DFT results

Compound; Space group; Case; Theory; Remark; Highest-frequency Γ mode without LO–TO splitting [cm-1]; lab value
Mg3N2; No. 194; -; r²SCAN+D3(BJ); without LO-TO splitting; 703; -
ZrAuGe2; No. 129; -; rev-vdW-DF2; without LO-TO splitting; 207; -
fergusonite LaNbO4; No. 15; (001) in-plane biaxial strain of +2.4%, no out-of-plane cell relaxation; GGA-PBEsol; without LO-TO splitting; 776; unstrained LaNbO4 (monoclinic fergusonite, C2/c): highest zone-centre phonon = 803.4 cm⁻¹ (powder, 300 K, Raman spectroscopy)
HfZrMoCu; F-43m; -; HSE06 hybrid DFT; without LO-TO splitting; 193; -
CsTlO2; No. 166; biaxially strained by -1.5% in the (0001) plane; r2SCAN meta-GGA; without LO-TO splitting; 424; -
WHfS2Se2; R3m; -; rVV10; without LO-TO splitting; 370; -
BaPdSnSi2; No. 107; [001]–[110] shear strain: +1.5%; GGA-PBEsol; without LO-TO splitting; 279; -
RbKMg2Sb2; P4mm; -; PET-OMat-S (machine-learned potential); without LO-TO splitting; 254; -
Cs4SeTe; P4/mmm; -; GGA-PBEsol; without LO-TO splitting; 93; -
NbCrN; P4/nmm; -; HISS; without LO-TO splitting; 615; -
BeZn3S4; No. 115; -; r2SCAN meta-GGA; without LO-TO splitting; 564; -
LaBiO2Se; P21/m; +1.5% uniaxial strain along [001]; GGA-PBEsol; without LO-TO splitting; 433; -
AuAg3; No. 139; (001) in-plane biaxial strain of -3%, no out-of-plane cell relaxation; EAM (force field); without LO-TO splitting; 195; -
In2Al; No. 140; -; SevenNet-l3i5 (machine-learned potential); "doubtful: it relaxed to a cell whose proportions differ from the given one's by over 8%; without LO-TO splitting"; 254; -
AgPN2; No. 122; -; BLYP; without LO-TO splitting; 981; -
TaIrSn; No. 216; -; PET-OMAD-S (machine-learned potential); without LO-TO splitting; 194; -
SnSi3Ge4; No. 156; at 1 gigapascals; r2SCAN meta-GGA; without LO-TO splitting; 462; -
CdIn2SiO6; No. 146; -; MACE-MPA-0 (machine-learned potential); without LO-TO splitting; 668; -
TaVIr2O8; No. 71; biaxially strained by +0.5% in the (001) plane; r2SCAN meta-GGA; without LO-TO splitting; 818; -
orthorhombic AgCNS; -; biaxially strained by -1% in the (001) plane; r2SCAN meta-GGA; without LO-TO splitting; 2177; unstrained AgCNS (C2/c): highest zone-centre phonon = 2150 cm⁻¹ (powder, Raman)
Cs2K3NaH4F2; No. 5; biaxially strained by +1.5% in the (001) plane; GGA-PBEsol; without LO-TO splitting; 864; -
LiAlSe2; I-42d; -; r²SCAN+D3(BJ)-ATM; without LO-TO splitting; 389; -
In4AsP3; No. 221; +2% strain applied along the [110] axis; PET-OMat-S (machine-learned potential); without LO-TO splitting; 221; -
MgAg2Al2; No. 12; biaxially strained by +2.4% in the (001) plane; EAM (force field); "doubtful: it relaxed to a cell whose proportions differ from the given one's by over 8%; without LO-TO splitting"; 230; -